First-principles data

Task: estimate the WC result for tetragonal K2AuAlI6 (P4/mmm, no. 123) (at 6 GPa).
Answer: theoretical energy band gap 0.0 eV

Q: What does r2SCAN+rVV10 give for orthorhombic ScB3N4 (Imm2, no. 44) (at 3 GPa)?
A: The unit cell dimension a is 2.640 Å, the b is 11.69 Å, the c-axis lattice parameter is 5.081 Å, the theoretical density is 2.826 g/cm^3, the mean nearest-neighbour distance is 1.516 Å and the average nearest-neighbor distance at the 3-coordinate Sc site is 1.840 Å.

Q: What does SevenNet-0 (machine-learned potential) give for tetragonal SnGe2S3 (P4/mmm, no. 123)?
A: The atomic volume is 22 Å³ per atom.

Q: What does B3LYP give for monoclinic WMo3O12 (Pm, no. 6) (-2.4% biaxial strain in the (001) plane)?
A: The theoretical lowest direct bandgap is 3.513 eV.

Q: What does DFT (PBE) give for orthorhombic Hf2CoNi2Si4 (Imm2, no. 44) (at 5 GPa)?
A: The unit cell dimension a is 3.859 Å, the b is 6.457 Å, the c-axis lattice parameter is 10.82 Å, the theoretical density is 7.952 g/cm^3, the mean nearest-neighbour distance is 2.388 Å and the distance from cobalt to the closest atom in its first coordination shell is 2.296 Å.

Task: estimate the DFT (LDA) result for h-BN (-1% uniaxial strain along [1-100]).
Answer: theoretical lowest direct bandgap 3.445 eV
Experiment gives BN (hexagonal layered, P63/mmc) a smallest direct gap of 6.36 eV (film, 300 K, photocurrent excitation spectroscopy).

Q: What does DFT (PBE) give for corundum-type In2O3 (R-3c, no. 167) (remark: doubtful)?
A: The harmonic mean of the directional hole effective masses is 1.672 m0.

Q: What does DFT (r2SCAN) give for hexagonal AlAsSe2Te2 (P-6m2, no. 187)?
A: The theoretical energy band gap is 0.0 eV.

Task: estimate the DFT (PBEsol) result for cubic Sn2AlBiO6 (Fm-3m, no. 225).
Answer: mean density of states in a window of roughly ±0.2 eV centred on EF 0.034 states/eV per atom

Task: estimate the SevenNet-l3i5 (machine-learned potential) result for La2PbZrO6 (R-3) (remark: without LO-TO splitting).
Answer: maximum zone-center phonon frequency (no LO-TO splitting) 611 cm-1

Task: estimate the SevenNet-0+D3(BJ) (machine-learned potential) result for HfZr3S2Se6 (Pm).
Answer: atomic volume 24 Å³ per atom

Task: estimate the DFT (LDA) result for GeSc2TiO6 (R3) (+2% biaxial strain in the (0001) plane, other dimensions held).
Answer: CBM effective mass 2.46 m0

Task: estimate the DFT (PBEsol) result for hexagonal InAlS3 (P6_3/mmc, no. 194) (+1% uniaxial strain along [11-20], other dimensions held).
Answer: strain energy 0.707 meV/atom and uniaxial tensile stress (negative in compression) 1.179 GPa

Q: What does DFT (PBEsol) give for monoclinic SnSiO4 (Cc, no. 9) (+2.4% uniaxial strain along [010])?
A: The atomic volume is 17 Å³ per atom.

Task: estimate the LAK result for SnTe2 (Fd-3m) (remark: doubtful: it includes the strain energy of another functional's geometry).
Answer: heat of formation 0.1 eV/atom

Q: What does DFT (PBE) give for Sn2Ge2SeTe3 (Cm) (+1.6% uniaxial strain along [001])?
A: The theoretical lowest direct bandgap is 0.378 eV.

Q: What does DFT (PBEsol) give for ilmenite-type ZnGeO3 (R-3)?
A: The atomic volume is 10 Å³ per atom.

Task: estimate the EAM (force field) result for trigonal CoPtNi (P3m1, no. 156) (+0.75% uniaxial strain along [11-20]).
Answer: atomic volume 12 Å³ per atom

Q: What does PET-OMat-S (machine-learned potential) give for hexagonal TiAs (P6_3/mmc, no. 194)?
A: The heat of formation is -0.9 eV/atom.

Task: estimate the r2SCAN+rVV10 result for orthorhombic ScPb2TaO6 (Pmm2, no. 25) (remark: doubtful).
Answer: harmonic mean of the directional hole effective masses 0.549 m0

Q: What does DFT (PBEsol) give for YInAl2N4 (Pmm2)?
A: The theoretical density is 5.943 g/cm^3, the mean nearest-neighbour distance is 2.106 Å, the unit cell dimension a is 3.075 Å, the b is 4.556 Å, the c-axis lattice parameter is 6.258 Å and the average nearest-neighbor distance at the 6-coordinate In site is 2.317 Å.

Q: What does PW91 give for orthorhombic SnGeSSe (Pmc2_1, no. 26) (+2% biaxial strain in the (001) plane)?
A: The CBM effective mass is 0.29 m0.

Q: What does PBE+D3(BJ) give for monoclinic Mo4S7Se (Pm, no. 6) (-4.5% biaxial strain in the (001) plane)?
A: The longest Se bond length in the first coordination shell is 2.501 Å and the strain perpendicular to the (001) plane is 1.718 %.

Q: What does DFT (PBE) give for monoclinic K2Ge2Se5 (C2/c, no. 15)?
A: The CBM effective mass is 0.39 m0.

Q: What does HSE06@PBE give for K2TaNbO6 (Fm-3m)?
A: The theoretical lowest direct bandgap is 3.656 eV.

Q: What does SCAN give for CuAl3 (Pm-3m)?
A: The atomic volume is 15 Å³ per atom.

Q: What does SevenNet-l3i5+D3(BJ) (machine-learned potential) give for monoclinic TiPtS4 (P2/m, no. 10)?
A: The atomic volume is 18 Å³ per atom.

Q: What does SevenNet-0 (machine-learned potential) give for wurtzite MgSe?
A: The lowest Γ-point phonon frequency excluding acoustic modes (imaginary reported as negative) is 64.97 cm-1.

Task: estimate the DFT (PBEsol) result for Cd2ZnTe3 (Imm2) (-3% biaxial strain in the (010) plane, other dimensions held) (remark: doubtful).
Answer: strain energy 20.42 meV/atom

Task: estimate the DFT (PBE) result for hexagonal TiReSe4 (P-6m2, no. 187).
Answer: mean density of states in a window of roughly ±0.2 eV centred on EF 0.640 states/eV per atom, spin polarisation of the electronic states near the Fermi level 21.08 % and largest on-site spin moment 0.428 μB

Q: What does HSE06@PBE give for wurtzite SiGe (P63mc) (+2% uniaxial strain along [1-100], other dimensions held)?
A: The theoretical lowest direct bandgap is 0.728 eV.

Q: What does DFT (PBE) give for trigonal InScN2 (P3m1, no. 156) (on the lattice of InAlN2)?
A: The theoretical energy band gap is 2.0 eV.